Simulation summary

PBEsol predicts that Pt<sub>2</sub>NiCu<sub>3</sub> (C2/m) has a lowest optical phonon frequency at Γ (imaginary shown as negative) of 90.97 cm-1.
r2SCAN gives Ta<sub>4</sub>IrMg<sub>3</sub> (Pmmm) a crystal density of 11.73 g/cc, a mean nearest-neighbour (NN) spacing of 2.737 Å, a lattice parameter a of 4.408 Å, a b lattice parameter of 4.766 Å, a lattice parameter c of 6.662 Å and an average nearest-neighbor distance at the 12-coordinate Mg site of 2.978 Å.
MS-PBEl gives Tl<sub>3</sub>SbF<sub>6</sub> (R3) a calculated direct gap E<sub>g</sub>,dir of 3.840 eV.
PET-OMat-S (machine-learned potential) gives Fe<sub>2</sub>Co<sub>3</sub>Pd<sub>4</sub> (C2/m) an E<sub>form</sub> of 0.01 eV atom⁻¹.
PET-OMAD-S (machine-learned potential) predicts that Cd<sub>4</sub>HgSe<sub>2</sub>Te<sub>3</sub> (R3m) (under 1 GPa pressure) has a mean atomic volume of 31.1 A^3/atom.
HSE06 gives BaSrHgGe (P4/nmm) a calculated bandgap of 0.00 eV.
MACE-MPA-0 (machine-learned potential) gives LiTaSe3 (R3c) (remark: without LO-TO splitting) a top zone-centre optical mode of 270 cm-1.
HSE06 gives Mg2AuInS4 (I-42m) (+3% biaxial strain in the (001) plane) (remark: doubtful) a hole effective mass (harmonic mean over directions) of 2.794 m0.
HSE06 predicts that Cd<sub>6</sub>BeS<sub>3</sub>Te<sub>4</sub> (R3m) (under 8 GPa pressure) has a mean atomic volume of 25.6 A^3/atom.
r2SCAN+SOC gives Hg3Zn4Te7 (Cm) (remark: doubtful: it includes the strain energy of another functional's geometry) an E<sub>form</sub> of -0.41 eV atom⁻¹.
HSE06 gives Ga (R-3m) (-1.5% equibiaxial strain in (0001)) a calculated bandgap of 0.00 eV. Experiment gives unstrained Ga (phase not stated) a band gap of 0 eV (a metal, no gap).
r2SCAN+SOC gives Hf<sub>3</sub>Ti<sub>3</sub>CoSeS (P-6) (+1.6% equibiaxial strain in (0001)) a density of states within about 0.2 eV of the Fermi energy of 0.563 states/eV per atom, a ΔE vs. the undeformed cell of 6.729 meV/atom and an average in-plane stress (tensile positive) of 3.590 GPa.
HSE06 predicts that VNb<sub>7</sub> (P4/mmm) has a mean atomic volume of 17.3 A^3/atom.
PBEsol predicts that Co2Pt5Ir3Si5 (R3m) (on the lattice of Co2Pt5Ni3Si5) has a density of states within about 0.4 eV of the Fermi energy of 0.759 states/eV per atom.
HSE06+D3(BJ) predicts that C3H6N6O5 (P21/c) (at 6 GPa) has a mean atomic volume of 8.0 A^3/atom. In experiments on C3H6N6O5 (P21/c) at ambient pressure, the volume is 9.64 Å³/atom (173 K, diffraction).
SCAN predicts that ScZn<sub>3</sub>AlO<sub>6</sub> (R3m) (under 4.5 GPa pressure) has an electron band mass of 0.36 m0.